Calculated properties

PBEsol gives the (100) surface plane of ordered InP0.6As0.4 (I-4m2, #119) (film 4.2 angstroms in thickness) a calculated band-gap energy of 1.58 eV. When InP0.6As0.4 (alloy, F-43m) is measured, the band gap is 0.93 eV (film, 4 K, photoluminescence).

PBEsol predicts that the (110) surface plane of fluorite-type cobalt disilicide (film 3.8 angstroms in thickness) has a surface energy per unit area of 1.87 J m-2.

PET-OMat-S (machine-learned potential) gives TaVN2 (P-6, #174) a V/N of 10.6 A^3/atom.

LDA gives the (010) surface plane of ordered Ge2.5Si1.5C (Cm, #8) (film 5.5 angstroms in thickness) a density of states N(E) averaged over approximately EF ± 0.2 eV of 0.346 states/eV per atom.